Simulation summary

KLiSnN2 (P-4m2), (100) in-plane biaxial strain of +1%, no out-of-plane cell relaxation by DFT-PBEsol (remark: without LO-TO splitting) => highest optical phonon frequency at Γ 548 cm^-1
orthorhombic KIn$_{2}$Cl$_{3}$ (Immm, orthorhombic) by DFT-PBE (remark: without LO-TO splitting) => highest optical phonon frequency at Γ 128 cm^-1
tetragonal rutile tin dioxide, sheared by +0.75% between the [100] and [001] axes by DFT-PBE (remark: without LO-TO splitting) => highest optical phonon frequency at Γ 708 cm^-1; vs experimental value: unstrained SnO2 (rutile, P42/mnm): highest zone-centre phonon 779.2 cm⁻¹ (powder, Raman)
Ta3SiC4 (P-43m) by DFT-PBEsol (remark: without LO-TO splitting) => highest optical phonon frequency at Γ 722 cm^-1
cubic Mg$_{2}$ZrO$_{4}$ (Fd$\bar{3}$m, cubic) by rigid-ion Morse (force field) (remark: without LO-TO splitting) => highest optical phonon frequency at Γ 907 cm^-1
Fe2CoPt (Cmmm) by EAM (force field) (remark: without LO-TO splitting) => highest optical phonon frequency at Γ 269 cm^-1
hexagonal Co$_{4}$InBi (P$\bar{6}$m2, hexagonal) by MACE-MPA-0 (machine-learned potential) (remark: without LO-TO splitting) => highest optical phonon frequency at Γ 230 cm^-1
PbHgSe$_{2}$, free-standing 2D crystal, biaxial strain ε$_{∥}$ = -1.5% by DFT-r2SCAN (remark: without LO-TO splitting) => highest optical phonon frequency at Γ 171 cm^-1
zinc-blende BP (F-43m), -3% uniaxial strain along [110] by CHGNet 0.3.0 (machine-learned potential) (remark: without LO-TO splitting) => highest optical phonon frequency at Γ 598 cm^-1; vs experimental value: unstrained BP (zinc blende, F-43m): highest zone-centre phonon 794 cm⁻¹ (300 K, Raman scattering)
trigonal ordered Mg$_{0.5}$Cd$_{0.5}$S (P3m1, trigonal), 2 GPa by DFT (LDA) (remark: without LO-TO splitting) => highest optical phonon frequency at Γ 358 cm^-1
orthorhombic VWO$_{5}$ (Pmn2$_{1}$, orthorhombic) by CHGNet 0.3.0 (machine-learned potential) (remark: without LO-TO splitting) => highest optical phonon frequency at Γ 698 cm^-1
hexagonal Zr$_{3}$Cu$_{4}$Pb$_{2}$ (P$\bar{6}$2m, hexagonal) by SevenNet-0 (machine-learned potential) (remark: without LO-TO splitting) => highest optical phonon frequency at Γ 196 cm^-1
orthorhombic Mn$_{2}$PtNi (Pmmm, orthorhombic) by PET-OMat-S (machine-learned potential) (remark: without LO-TO splitting) => highest optical phonon frequency at Γ 267 cm^-1
tetragonal KScF$_{4}$ (potassium tetrafluoroscandate) (I$\bar{4}$m2, tetragonal) by DFT (LDA) (remark: doubtful; without LO-TO splitting) => highest optical phonon frequency at Γ 599 cm^-1
NbTe$_{2}$ (niobium ditelluride), free-standing 2D crystal by DFT-PBE (remark: without LO-TO splitting) => highest optical phonon frequency at Γ 267 cm^-1
monoclinic AlB$_{2}$N$_{2}$P (Cm, monoclinic), under uniaxial strain of -1.5% in the [001] direction by PBE+D3(BJ) (remark: without LO-TO splitting) => highest optical phonon frequency at Γ 1376 cm^-1
orthorhombic ordered Hf$_{0.25}$Ti$_{0.75}$Si$_{0.5}$Ge$_{0.5}$ (Pmm2, orthorhombic) by PET-OMAD-S (machine-learned potential) (remark: without LO-TO splitting) => highest optical phonon frequency at Γ 353 cm^-1
monoclinic Pb$_{3}$ZrNb$_{2}$O$_{9}$ (Cm, monoclinic) by DFT-PBEsol (remark: without LO-TO splitting) => highest optical phonon frequency at Γ 705 cm^-1
rhombohedral NaAu$_{4}$Bi$_{2}$ (R$\bar{3}$m, rhombohedral) by MACE-MPA-0 (machine-learned potential) (remark: without LO-TO splitting) => highest optical phonon frequency at Γ 152 cm^-1
Al2NP (P3m1), +2% biaxial strain in the (11-20) plane, other dimensions held by PET-OMAD-S (machine-learned potential) (remark: without LO-TO splitting) => highest optical phonon frequency at Γ 602 cm^-1
orthorhombic VTi$_{3}$Si$_{8}$ (Amm2, orthorhombic) by PET-MAD-S 1.6 (machine-learned potential) (remark: without LO-TO splitting) => highest optical phonon frequency at Γ 478 cm^-1
InAs (indium arsenide), +1.5% isotropic strain within the (110) plane by SevenNet-l3i5 (machine-learned potential) (remark: without LO-TO splitting) => highest optical phonon frequency at Γ 196 cm^-1; vs experimental value: unstrained InAs (zincblende, F-43m): highest zone-centre phonon 217.4 cm⁻¹ (300 K, polarized micro-Raman)
Ga4TeSe2S (P3m1) by MACE-MPA-0+D3(BJ) (machine-learned potential) (remark: without LO-TO splitting) => highest optical phonon frequency at Γ 299 cm^-1
tetragonal Ca$_{2}$VGeO$_{6}$ (P4/mmm, tetragonal) by CHGNet 0.3.0 (machine-learned potential) (remark: without LO-TO splitting) => highest optical phonon frequency at Γ 668 cm^-1
tetragonal ordered Si$_{0.5}$Ge$_{0.25}$Sn$_{0.25}$ (P$\bar{4}$m2, tetragonal), -0.5% isotropic strain within the (110) plane by DFT-PBEsol (remark: without LO-TO splitting) => highest optical phonon frequency at Γ 379 cm^-1
2H-tungsten diselenide (P6$_{3}$/mmc, hexagonal), under uniaxial strain of -3.6% in the [0001] direction by PBE+D3(BJ) (remark: without LO-TO splitting) => highest optical phonon frequency at Γ 309 cm^-1; vs experimental value: unstrained WSe2 (P63/mmc): highest zone-centre phonon 310 cm⁻¹ (resonant Raman scattering)
orthorhombic TiVGa$_{5}$ (Pmc2$_{1}$, orthorhombic) by PET-OMAD-S (machine-learned potential) (remark: without LO-TO splitting) => highest optical phonon frequency at Γ 279 cm^-1
2H-silicon by PW91 (remark: without LO-TO splitting) => highest optical phonon frequency at Γ 498 cm^-1; vs experimental value: highest zone-centre phonon 516 cm⁻¹ (4-layer polytype, powder, Raman at room temperature)
Sn2GeSi (P-4m2) by DFT-PBEsol (remark: without LO-TO splitting) => highest optical phonon frequency at Γ 322 cm^-1
AlB2-type magnesium diboride (P6/mmm, hexagonal) by DFT-PBE (remark: without LO-TO splitting) => highest optical phonon frequency at Γ 689 cm^-1
B20 CoSi (P213) by DFT-PBE (remark: without LO-TO splitting) => highest optical phonon frequency at Γ 423 cm^-1; vs experimental value: highest zone-centre phonon 423.4 cm⁻¹ (B20 cubic, single crystal, 40 K, inelastic neutron scattering)
rhombohedral AgNa$_{3}$O$_{2}$ (R$\bar{3}$m, rhombohedral) by DFT-PBEsol (remark: without LO-TO splitting) => highest optical phonon frequency at Γ 510 cm^-1